First-principles data

1. UAsSb (space group #129): PBEsol+D3(BJ) net magnetic moment 0.0 μB/atom
2. Be2Hf (space group P6/mmm), +2.25% uniaxial strain along [11-20]: r2SCAN meta-GGA lattice constant a 3.800 Å, lattice constant c 3.139 Å, density 8.224 g/cm³, mean distance to the nearest neighbour 2.349 Å, shortest distance from Be to its first shell of neighbours 2.179 Å, longest distance from Be to its first shell of neighbours 2.219 Å; vs experiment: unstrained Be2Hf (AlB2 type, P6/mmm): a = 3.788, c = 3.168 Å; unstrained Be2Hf (P6/mmm): density = 8.322 g/cm³ (X-ray density)
3. Ca2YO3 (space group #164): r²SCAN+D3(BJ)-ATM volume 14 Å³/atom
4. AsS (space group C2/c), at 3 GPa: r²SCAN+D3(BJ) lattice constant a 9.512 Å, lattice constant b 8.749 Å, lattice constant c 8.609 Å, density 4.081 g/cm³, mean distance to the nearest neighbour 2.228 Å; vs experiment: AsS (C2/c): a = 9.958, b = 9.311, c = 8.867 Å (single crystal, single-crystal X-ray diffraction, on the paper's own axes); AsS (realgar, P21/c) at ambient pressure: density = 3.59 g/cm³ (calculated from X-ray cell)
5. Ti3NbAl12 (space group Im-3m): HSE06 hybrid DFT (remark: doubtful: it includes the strain energy of another functional's geometry) formation energy -0.4 eV/atom
6. β-lithium phosphate, -2% uniaxial strain along [100]: DFT (PBEsol) (remark: without LO-TO splitting) highest zone-center phonon frequency 1024 cm-1; vs experiment: unstrained Li3PO4 (Pmn21): highest zone-centre phonon = 1093 cm⁻¹ (powder, infrared absorption)
7. Lu2Bi4O9 (space group C2), on the lattice of La2Bi4O9: HSE06 hybrid DFT calculated band gap 2.5 eV
8. Ca3Ta2O3S4 (space group P63): BEEF-vdW density of states within about 0.4 eV of the Fermi level 0.274 states/eV per atom
9. RuCo (space group #51): DFT (PBEsol) lowest optical phonon at the zone centre (negative if imaginary) 152.2 cm⁻¹
10. InAl2 (space group #139): HSE06 hybrid DFT (remark: doubtful: it relaxed to a cell whose proportions differ from the given one's by over 8%; without LO-TO splitting) highest zone-center phonon frequency 263 cm-1
11. Zn4PbGeO8 (space group #12): HSE06 hybrid DFT calculated band gap 2.3 eV
12. Cs2CaZn2S4 (space group #12), -1% uniaxial strain along [010]: r2SCAN meta-GGA volume 27 Å³/atom